Calculated properties

- cesium strontium trifluoride (R3c), using the CsBaF3 cell parameters: DD-r2SCANH+SOC calculated minimum direct energy gap 11.26 eV
- CdIn2SiN4 (I-42m), under 10 GPa: evGW@r2SCAN calculated minimum direct energy gap 2.486 eV
- Be2SSe (I-42d), +1.6% [100] uniaxial strain: vdW-DF3-opt1 calculated minimum direct energy gap 2.762 eV
- WMoS4 (R3m): DFT-HSE06 calculated minimum direct energy gap 1.907 eV; vs experimental value: WMoS4 (alloy, P63/mmc): smallest direct gap 1.92 eV (80 K, reflectance)
- MgO (P42/mnm): DD-r2SCANH calculated minimum direct energy gap 7.013 eV; vs experimental value: MgO (cubic, Fm-3m): band gap 7.5 eV
- Sr2BiSbO6 (R-3), under 2 GPa: GW (G0W0@HSE06) calculated minimum direct energy gap 4.797 eV
- SrHfSi2O7 (Cmcm): DFT-HSE06 calculated minimum direct energy gap 6.346 eV
- ScInN2 (Pmmn), under 6 GPa: DFT-HSE06 calculated minimum direct energy gap 3.242 eV
- Ga2AlNAs2 (I-4m2): DFT-HSE06 calculated minimum direct energy gap 0.713 eV, hole effective mass (harmonic mean over directions) 0.198 m_0
- GaAl2PSb2 (P3m1): DFT-HSE06 calculated minimum direct energy gap 0.192 eV
- Ba2NF (R-3m), under 2 GPa: evGW0@r2SCAN calculated minimum direct energy gap 1.919 eV
- CuCNS (P63mc): SCAN0 calculated minimum direct energy gap 4.481 eV; vs experimental value: CuCNS (rhombohedral beta-CuCNS, R3m): smallest direct gap 3.84 eV (film, UV-vis absorption)
- Na2La4Ta2S11O (P1), under 3 GPa: DFT-PBEsol calculated minimum direct energy gap 1.305 eV
- InGaB4N6 (Cm): HSEsol+SOC calculated minimum direct energy gap 1.874 eV
- B2AsN (P-4m2), +1.5% biaxial strain in the (001) plane: DFT-HSE06 calculated minimum direct energy gap 0.694 eV, ΔE vs. the undeformed cell 6.049 meV per atom, mean in-plane stress σ∥ (positive = tensile) 6.674 GPa
- CsAuCdTe2 (Cmme): optB88-vdW calculated minimum direct energy gap 1.782 eV
- vacancy-ordered double perovskite cesium hexachlorotellurate(IV) (Fm-3m): DFT-HSE06 calculated minimum direct energy gap 3.606 eV
- HfZrSi4C6 (Cm): DFT-PBEsol calculated minimum direct energy gap 0.346 eV
- Ga2B4As3Sb3 (P3m1), +1% isotropic strain within the (0001) plane: DFT-HSE06 calculated minimum direct energy gap 0.803 eV, ΔE vs. the undeformed cell 2.664 meV per atom, mean in-plane stress σ∥ (positive = tensile) 2.232 GPa
- MgCaSe2 (R3m): DD-PBE0+SOC calculated minimum direct energy gap 4.049 eV
- ditantalum pentoxide (C2/m), under 6 GPa: HLE17 calculated minimum direct energy gap 2.310 eV; vs experimental value: Ta2O5 (Amm2) at ambient pressure: band gap 4.0 eV (powder, diffuse reflectance)
- TaNO (C2/m): r2SCAN+D3(BJ)-ATM calculated minimum direct energy gap 2.889 eV; vs experimental value: smallest direct gap 2.59 eV (powder, optical)
- Sc2SnO5 (Cmc21): HSE12 calculated minimum direct energy gap 4.092 eV, hole effective mass (harmonic mean over directions) 3.220 m_0
- Zr2GeSnO8 (I-4): r2SCAN+rVV10 calculated minimum direct energy gap 4.370 eV